Task: estimate the LDA result for trigonal InBN2 (P3m1, no. 156).
Answer: density of electronic states g(E) within roughly 0.4 eV on either side of the Fermi level 0.511 states/eV per atom

Task: estimate the mBEEF result for trigonal Mo2Re2S5Te3 (P3m1, no. 156).
Answer: density of electronic states g(E) within roughly 0.4 eV on either side of the Fermi level 0.416 states/eV per atom

Q: What does PBEsol give for tetragonal Ir2Ni2Cu2AlGa5 (I4mm, no. 107) (at 16 GPa)?
A: The density of electronic states g(E) within roughly 0.4 eV on either side of the Fermi level is 0.274 states/eV per atom.

Q: What does r2SCAN give for cubic Bi2Ir2O7 (Fd-3m, no. 227) (+1.6% uniaxial strain along [111], other dimensions held)?
A: The density of electronic states g(E) within roughly 0.4 eV on either side of the Fermi level is 0.342 states/eV per atom, the strain-induced change in total energy is 2.899 meV per atom and the stress along the uniaxial loading direction (positive for tension) is 5.014 GPa.

Q: What does TASK give for Pd2AlSn (P21/c) (-2.4% uniaxial strain along [001])?
A: The density of electronic states g(E) within roughly 0.4 eV on either side of the Fermi level is 0.236 states/eV per atom.

Task: estimate the BEEF-vdW result for hexagonal Ti2Co3Ge (P63/mmc, no. 194).
Answer: density of electronic states g(E) within roughly 0.4 eV on either side of the Fermi level 1.150 states/eV per atom

Q: What does r2SCAN give for MnNi (P4/mmm) (on the lattice of MnPd)?
A: The density of electronic states g(E) within roughly 0.4 eV on either side of the Fermi level is 0.579 states/eV per atom and the largest local spin magnetic moment μ_spin is 4.107 μB.

Task: estimate the r2SCAN result for Ir2Co3AgNi2Al8 (Amm2) (on the lattice of Ir2AgPt3Ni2Al8).
Answer: density of electronic states g(E) within roughly 0.4 eV on either side of the Fermi level 0.310 states/eV per atom, spin polarization P close to the Fermi level 14.04 % and largest local spin magnetic moment μ_spin 1.365 μB

Q: What does HSE06 give for trigonal W3PtS6Se2 (P3m1, no. 156)?
A: The density of electronic states g(E) within roughly 0.4 eV on either side of the Fermi level is 0.233 states/eV per atom.

Task: estimate the HSE06 result for orthorhombic Y3Fe3Sn (Cmcm, no. 63).
Answer: density of electronic states g(E) within roughly 0.4 eV on either side of the Fermi level 0.538 states/eV per atom, spin polarization P close to the Fermi level -21.07 % and largest local spin magnetic moment μ_spin 2.610 μB

Task: estimate the r2SCAN result for cubic VGa12 (Im-3, no. 204).
Answer: density of electronic states g(E) within roughly 0.4 eV on either side of the Fermi level 0.361 states/eV per atom, spin polarization P close to the Fermi level -14.98 % and largest local spin magnetic moment μ_spin 1.460 μB

Q: What does rev-vdW-DF2 give for VPt2S2Se4 (P-3m1) (spins alternating (0001) planes)?
A: The density of electronic states g(E) within roughly 0.4 eV on either side of the Fermi level is 0.454 states/eV per atom, the largest local spin magnetic moment μ_spin is 1.468 μB and the ΔE with respect to the FM-initialized state is -0.30 meV per V atom.

Q: What does SCAN give for monoclinic MoReS4 (P21/m, no. 11)?
A: The density of electronic states g(E) within roughly 0.4 eV on either side of the Fermi level is 0.265 states/eV per atom.

Q: What does HISS give for monoclinic YNi7Al4 (Pm, no. 6)?
A: The density of electronic states g(E) within roughly 0.4 eV on either side of the Fermi level is 0.272 states/eV per atom.

Task: estimate the revTPSS result for tetragonal Mn2Ga5 (P4/mbm, no. 127).
Answer: density of electronic states g(E) within roughly 0.4 eV on either side of the Fermi level 0.424 states/eV per atom, spin polarization P close to the Fermi level -14.74 % and largest local spin magnetic moment μ_spin 2.357 μB
Measurements on Mn2Ga5 (P4/mbm) find an ordered moment of 1.777 μB (for Mn, neutron diffraction).

Q: What does SOGGA give for hexagonal Mo3AlC2 (P63/mmc, no. 194) (on the lattice of Mo3GaC2)?
A: The density of electronic states g(E) within roughly 0.4 eV on either side of the Fermi level is 0.683 states/eV per atom.